Computed values

- Sn3Pb3C4Ge2 (space group Pmm2), -3% uniaxial strain along [100]: PET-MAD-S 1.6 (machine-learned potential) mean atomic volume 21.0 Å³ per atom
- Sc$_2$TaNbO$_8$ (space group Pnc2), +2.4% biaxial strain in the (001) plane: PBEsol mean atomic volume 11.8 Å³ per atom
- GaB$_5$N$_3$P$_3$ (space group Cm): r²SCAN mean atomic volume 9.9 Å³ per atom
- Sc$_3$Pt (space group Cmcm): PET-OMat-S (machine-learned potential) mean atomic volume 21.9 Å³ per atom
- Mg$_2$Sc$_2$O$_5$ (space group P6$_3$/mmc), -3% uniaxial strain along [1-100]: r²SCAN mean atomic volume 12.1 Å³ per atom
- Ag8Cu (space group P-3m1): SevenNet-l3i5 (machine-learned potential) mean atomic volume 17.4 Å³ per atom
- Cu$_2$CdGeTe$_4$ (space group I$\bar{4}$), -1.5% biaxial strain in the (001) plane: vdW-DF2 mean atomic volume 32.4 Å³ per atom
- Y$_3$Pd$_2$Al$_7$ (space group R$\bar{3}$m): rMS-RPBEl mean atomic volume 19.1 Å³ per atom
- LaRu$_2$Ge (space group Cmcm): PET-MAD-S 1.6 (machine-learned potential) mean atomic volume 19.8 Å³ per atom
- MgRh$_4$Al$_3$ (space group Cmmm), +0.5% biaxial strain in the (001) plane: PBEsol mean atomic volume 13.5 Å³ per atom
- SnMgSe$_2$ (space group Pmc2$_1$): PET-OMAD-S (machine-learned potential) mean atomic volume 29.2 Å³ per atom
- Ba$_2$Pd$_6$GaAs (space group R$\bar{3}$m), -0.5% uniaxial strain along [0001]: HSE06 mean atomic volume 22.1 Å³ per atom
- Hf5Mo4 (space group P-3m1): PET-OMat-S (machine-learned potential) mean atomic volume 19.0 Å³ per atom
- Ag$_2$PdO$_2$ (space group Immm), +1% biaxial strain in the (010) plane: LDA mean atomic volume 13.0 Å³ per atom [measured: unstrained Ag2PdO2 (Immm): volume 13.56 Å³/atom (diffraction)]
- Co$_2$AgPd (space group P2$_1$/m): EAM (force field) mean atomic volume 13.7 Å³ per atom
- Ga$_3$AlNP$_3$ (space group Amm2): GAM mean atomic volume 18.3 Å³ per atom
- SrMgAuSi$_2$ (space group I$\bar{4}$m2): LDA mean atomic volume 19.5 Å³ per atom
- Cs$_2$CdAsH (space group P2$_1$/m): r²SCAN mean atomic volume 34.9 Å³ per atom
- C4H12Al2B12Cl12 (space group P21/c), at 3 GPa: vdW-DF-cx mean atomic volume 12.7 Å³ per atom [measured: C4H12Al2B12Cl12 (P21/c) at ambient pressure: volume 15.47 Å³/atom (100 K, diffraction)]
- BaRh$_3$Sn$_2$ (space group P6/mmm): r2SCAN+SOC mean atomic volume 21.1 Å³ per atom
- Al7InAs8 (space group P-3m1): PBEsol mean atomic volume 18.7 Å³ per atom
- Au$_3$Ni$_4$ (space group C2/m), spins ferromagnetic: r²SCAN mean atomic volume 13.6 Å³ per atom
- In6WO12 (space group R-3), -1.5% biaxial strain in the (11-20) plane: r²SCAN mean atomic volume 12.2 Å³ per atom [measured: unstrained In6WO12 (R-3): volume 12.19 Å³/atom (diffraction)]
- α-quartz GeO2 (space group P3121), +0.75% uniaxial strain along [1-100]: PET-MAD-S 1.6 (machine-learned potential) mean atomic volume 13.7 Å³ per atom [measured: unstrained GeO2 (P3221): volume 13.53 Å³/atom (diffraction)]
- TaPt6Pb (space group Amm2): PBEsol mean atomic volume 16.2 Å³ per atom
- AgCuHgGeTe$_4$ (space group I$\bar{4}$): optPBE-vdW mean atomic volume 31.9 Å³ per atom
- Ni$_6$BBi$_2$ (space group Fm$\bar{3}$m): PBEsol mean atomic volume 12.8 Å³ per atom
- BaAg$_2$SiSe$_2$Te$_2$ (space group Fmm2), +1% uniaxial strain along [001]: PET-OMAD-S (machine-learned potential) mean atomic volume 28.2 Å³ per atom
- NbGaF3 (space group Pm-3m): r²SCAN mean atomic volume 15.2 Å³ per atom
- Ga4In4P5As3 (space group Pmm2): PET-OMat-S (machine-learned potential) mean atomic volume 24.7 Å³ per atom
- Fe$_2$ZnSi (space group P4/mmm), +3% uniaxial strain along [001]: PBEsol mean atomic volume 11.1 Å³ per atom
- CuAl2-type AgIn$_2$, -0.75% uniaxial strain along [001]: LDA mean atomic volume 20.9 Å³ per atom [measured: unstrained AgIn2 (I4/mcm): volume 22.17 Å³/atom (diffraction)]